Benchmark for CaCuF4 (I4/mcm)

### Volume
| source | value | notes |
|---|---|---|
| CHGNet 0.3.0 (machine-learned potential) | 13.15 Å³/atom | calculated |
| HSE06 | 12.7 Å³/atom | calculated |
| PBEsol | 12.37 Å³/atom | calculated |
| r2SCAN+rVV10 | 12.28 Å³/atom | calculated |
| r2SCAN+U+rVV10 | 12.27 Å³/atom | calculated |
| r2SCAN+U | 12.44 Å³/atom | calculated |
| PBE | 13.1 Å³/atom | calculated |
| r2SCAN | 12.45 Å³/atom | calculated |
| experiment | 12.43 Å³/atom | diffraction |

### Lattice constant a
| source | value | notes |
|---|---|---|
| PBE | 5.493 Å | calculated |
| PBEsol | 5.383 Å | calculated |
| experiment | 5.377 Å | KBrF4 type |

### Lattice constant c
| source | value | notes |
|---|---|---|
| PBE | 10.43 Å | calculated |
| PBEsol | 10.25 Å | calculated |
| experiment | 10.32 Å | KBrF4 type |